Computed values

alpha-Li7VN4, neutral Li monovacancy (next to 5 Li, 4 N and 1 V), calculated in a cell of 48 atoms by HSE06 hybrid DFT => computed widest gap near the Fermi level 2.836 eV, computed gap between filled and empty levels 0.436 eV, net spin moment of the cell 1 μB, largest spin moment on one atom 0.347 μB
Al1 As1 B4 N4 (I-4m2), neutral As monovacancy, calculated in a cell of 50 atoms by HSE06 hybrid DFT => computed widest gap near the Fermi level 2.127 eV, computed gap between filled and empty levels 0.000 eV
Al2BAs3 (Imm2) by r2SCAN meta-GGA => computed widest gap near the Fermi level 1.077 eV, computed gap between filled and empty levels 1.077 eV
monoclinic AgCNS by HSE06 hybrid DFT => computed widest gap near the Fermi level 3.518 eV, computed gap between filled and empty levels 3.518 eV [experimental value: AgCNS (C2/c): band gap = 3.4 eV (powder, nanostructure, diffuse reflectance)]